Calculated properties

At the PBEsol level, Ge3SSe2 in I4/mmm shows a cell parameter a of 3.886 Å, a c lattice constant of 16.46 Å, a mass per unit volume of 5.449 g cm⁻³ and a mean distance to the closest neighbouring atom of 2.703 Å. In the lab, Rb2TeCl6 (Fm-3m) shows an optical gap of 2.38 eV (300 K, diffuse reflectance). At the PBE0@PBE level, vacancy-ordered double perovskite rubidium hexachlorotellurate shows a theoretical bandgap energy of 4.11 eV. According to PBE, Co2PCl in P3m1 has a magnetic moment per atom of 0.49 μB/atom. According to r2SCAN, cubic perovskite KZnF3 in Pm-3m has a theoretical minimum direct band gap of 6.608 eV.